Calculated properties

With r2SCAN, we obtain for the CoV5(031) surface (space group #65) a surface formation energy of 2.80 J/m².

Calculations on the CuPtY(001) surface (space group #62) with r2SCAN yield a surface formation energy of 1.48 J/m².

Calculations on the C14 Fe2Zr(10-10) surface with r2SCAN yield a work function Φ of 3.74 eV.

With r²SCAN+rVV10, we obtain for Al3CuP2Se2 (space group #115) a mean atomic volume of 20.9 Å3/atom.

With r2SCAN, we obtain for Mn20W3C6 (space group #166) a formation energy from the elements of 0.09 eV atom⁻¹.

With r2SCAN, we obtain for the Ba3Si4P6(001) surface (space group #11) a surface formation energy of 0.65 J/m².

Calculations on Ba2AgScO4 (space group P4/mmm) with AFQMC on cohesion (with the RPA's size correction) yield an AFQMC cohesive energy of 5.372 eV atom⁻¹ and a relative correlation contribution to the cohesive energy of 38 %.

Calculations on BaAlSi5O2N7 (space group P1) with AFQMC on cohesion (with the RPA's size correction) yield an AFQMC cohesive energy of 6.07 eV atom⁻¹ and a relative correlation contribution to the cohesive energy of 34.5 %.

Calculations on the Ruddlesden-Popper FeSr2O4(001) surface with r2SCAN yield a work function Φ of 2.54 eV.

With the RPA on formation and cohesion (on r²SCAN's orbitals), we obtain for Y3InN (space group Pm-3m) an E_coh (RPA) of 5.17 eV atom⁻¹.

With r2SCAN, we obtain for Mn3Pd5Sn2 (space group R-3m) a mean atomic volume of 16.1 Å3/atom.

Experimentally, ZnNdAsO (P4/nmm) has a band gap of 1.9 eV (optical). Calculations on ZnNdAsO (space group #129) with HSE06, without spin-orbit coupling (remark: 4f levels left out) yield a computed energy gap of the cell's light-absorbing material of 1.61 eV.

Calculations on Th4Ni2C5 (space group Pmmm) with r2SCAN yield a net magnetic moment μ of 0.00 μ_B/atom.

Calculations on BiY6Se4 (space group #63) with r2SCAN yield a net magnetic moment μ of 0.00 μ_B/atom.

With r2SCAN, we obtain for the (02-21) surface of La2PtGe3 (space group P-3m1) a work function Φ of 3.48 eV.

With HSE06, we obtain for Sn3BaS4 (space group #6) a computed direct band gap of 1.27 eV.